First-principles data

vdW-DF2 run on WTi2 (I4/mmm, no. 139) finished: atomic volume = 17 A^3/atom
TM run on PtPdH6 (R-3, no. 148), biaxial ε∥ = +0.8%, (10-10) plane finished: atomic volume = 8 A^3/atom
CAM-B3LYP run on Ga4P2AsSb (P3m1), -2% uniaxial strain along [1-100] finished: atomic volume = 23 A^3/atom
GGA-PBEsol run on tetragonal strontium dicarbide (I4/mmm, no. 139) finished: atomic volume = 19 A^3/atom [lab value: volume = 19.09 Å³/atom (diffraction)]
PET-OMAD-S (machine-learned potential) run on rock-salt niobium monocarbide, biaxial ε∥ = -1%, (110) plane finished: atomic volume = 11 A^3/atom [lab value: unstrained NbC (Fm-3m): volume = 11.16 Å³/atom (diffraction)]
r2SCAN meta-GGA run on Al2PtHf6 (P-62m, no. 189), biaxial ε∥ = -1%, (11-20) plane finished: atomic volume = 20 A^3/atom
r2SCAN meta-GGA run on HfV3C2N2 (Pmmm) finished: atomic volume = 10 A^3/atom
HSE06 hybrid DFT run on hexagonal close-packed titanium finished: atomic volume = 17 A^3/atom [lab value: volume = 17.66 Å³/atom (diffraction)]
rev-vdW-DF2 run on ZrHfS4 (P2/m, no. 10) finished: atomic volume = 22 A^3/atom
MS-PBEl run on copper monosulfide (Fm-3m, no. 225) finished: atomic volume = 14 A^3/atom [lab value: CuS (P63/mmc): volume = 17.04 Å³/atom (diffraction)]
r2SCAN meta-GGA run on Ba3GeO (Pm-3m, no. 221) finished: atomic volume = 31 A^3/atom
HSE06+D3 run on Kr (Pm-3n), at 3 GPa finished: atomic volume = 36 A^3/atom
r2SCAN+D3(BJ) run on 1T-niobium ditelluride, P = 2 GPa finished: atomic volume = 26 A^3/atom [lab value: NbTe2 (C2/m) at ambient pressure: volume = 26.20 Å³/atom (diffraction)]
GFN1-xTB (tight binding) run on iridium, -2.25% strain applied along the [111] axis finished: atomic volume = 15 A^3/atom [lab value: unstrained Ir (Fm-3m): volume = 14.15 Å³/atom (diffraction)]
optB88-vdW run on Al2CuAgTe4 (I-4, no. 82), biaxial ε∥ = +2%, (100) plane finished: atomic volume = 31 A^3/atom
HSE06 hybrid DFT run on SnInYSrO6 (R3, no. 146) finished: atomic volume = 14 A^3/atom
r2SCAN meta-GGA run on Al5P2As3 (I-4m2, no. 119), biaxial ε∥ = -2%, (110) plane finished: atomic volume = 21 A^3/atom
GGA-PBEsol run on YCa2Se3 (C2/m, no. 12) finished: atomic volume = 24 A^3/atom
HSE06 hybrid DFT run on Ti2Ta2GeSi (P4mm, no. 99) finished: atomic volume = 16 A^3/atom
AM05 run on ZnTi2La (P4mm, no. 99) finished: atomic volume = 20 A^3/atom
r2SCAN meta-GGA run on Ca2SbH (P4/nmm, no. 129) finished: atomic volume = 23 A^3/atom
r2SCAN meta-GGA run on chromium(II) selenide (P63/mmc, no. 194) finished: atomic volume = 19 A^3/atom [lab value: volume = 17.97 Å³/atom (diffraction)]
SevenNet-0 (machine-learned potential) run on CdNiC2O6 (R-3), +2% biaxial strain in the (0001) plane finished: atomic volume = 11 A^3/atom
DFT-LDA run on AlZnAuSc (F-43m, no. 216) finished: atomic volume = 16 A^3/atom
GGA-PBEsol run on wurtzite MgTe (P63mc), +3% biaxial strain in the (0001) plane finished: atomic volume = 34 A^3/atom [lab value: unstrained MgTe (P63mc): volume = 32.42 Å³/atom (diffraction)]
GGA-PBEsol run on Li4NaNBr2 (R-3m, no. 166) finished: atomic volume = 16 A^3/atom
DFT-LDA run on AuZr3 (P4/mmm, no. 123) finished: atomic volume = 20 A^3/atom [lab value: AuZr3 (Pm-3n): volume = 20.64 Å³/atom (diffraction)]
r2SCAN meta-GGA run on PbRbSbBr6 (P312, no. 149) finished: atomic volume = 41 A^3/atom
r2SCAN+rVV10 run on AlSc6N7 (Immm, no. 71) finished: atomic volume = 11 A^3/atom
HSE06+D3(BJ) run on Pt3Se4Te2 (P3m1, no. 156), +1.6% strain applied along the [11-20] axis finished: atomic volume = 20 A^3/atom
SevenNet-0+D3(BJ) (machine-learned potential) run on CuLuOS (P4/nmm, no. 129), P = 5 GPa finished: atomic volume = 14 A^3/atom
r2SCAN meta-GGA run on GaNb2SnSb2 (P-4m2, no. 115) finished: atomic volume = 20 A^3/atom